crystal & space group & case & experiment & method & volume per atom [Å^3/atom] \\
\hline
lanthanum aluminate (LaAlO$_{3}$) & R$\bar{3}$ & - & LaAlO3 (Pm-3m): volume = 11.11 Å³/atom (diffraction) & PET-MAD-S 1.6 (machine-learned potential) & 12.4 \\
Li2SnO3 & Cmmm & - & - & rigid-ion Morse (force field) & 10.4 \\
Zr$_{3}$Pd$_{4}$As$_{4}$ & I$\bar{4}$2m & - & - & HSE06 & 20.1 \\
Ta$_{2}$PdSb$_{3}$ & P$\bar{4}$m2 & - & - & HSE06 & 20.1 \\
magnesium metasilicate (MgSiO$_{3}$) & R32 & under 2 GPa & MgSiO3 (Pbca) at ambient pressure: volume = 10.42 Å³/atom (diffraction) & PET-OMAD-S (machine-learned potential) & 8.7 \\
CaZnSe$_{2}$ & R$\bar{3}$m & - & - & r2SCAN & 22.3 \\
Mg$_{2}$PbSnTe$_{4}$ & Pmm2 & - & - & HSE06 & 30.0 \\
zinc silicon phosphide (ZnSiP$_{2}$) & Cm & - & - & vdW-DF2 & 20.8 \\
Lu$_{2}$Y$_{2}$GaN$_{5}$ & R$\bar{3}$m & - & - & PBEsol & 12.8 \\
LiZn$_{2}$ScSe$_{4}$ & I$\bar{4}$2m & under 0.5 GPa & - & HSE06 & 24.3 \\
CdZnSeTe & I212121 & at 8 GPa & - & vdW-DF3-opt2 & 25.3 \\
Y$_{4}$PbGe$_{7}$ & Cm & - & - & PBEsol & 21.5 \\
Cs$_{6}$OPo$_{2}$ & P$\bar{3}$m1 & - & - & r2SCAN+D3(BJ) & 43.7 \\
Cd$_{3}$Se$_{2}$Te & Imm2 & - & - & r2SCAN & 30.9 \\
Mo3TaSe6Te2 & P2/m & - & - & rev-vdW-DF2 & 22.7 \\
Sc$_{4}$PAs$_{3}$ & Cmmm & ε_[010] = +3%, uniaxial & - & HSE06 & 20.4 \\